First-principles data

| compound | symmetry | system | theory | result | observed |
|---|---|---|---|---|---|
| In2Ag | P6_3/mmc, No. 194 | - | PBEsol+D3(BJ) | volume 20.7 Å³ per atom | In2Ag (I4/mcm): volume 22.17 Å³/atom (diffraction) |
| SnBr2I2 | C2/c | at 1.5 GPa | LDA | lowest optical phonon at the zone centre (negative if imaginary) 26.03 cm⁻¹ | - |
| GeSbSe3 | R-3, No. 148 | [1-100] axis strained uniaxially by +1% | LDA | lowest optical phonon at the zone centre (negative if imaginary) 43.77 cm⁻¹ | - |
| ZnCd2MgS4 | R3m, No. 160 | - | PBEsol | elastic constant C13 44.56 GPa; elastic constant C33 109.2 GPa; elastic constant C44 16.74 GPa; Poisson's ratio (Hill average) 0.358; longitudinal speed of sound in a polycrystal 4.710 km/s; transverse speed of sound in a polycrystal 2.217 km/s | - |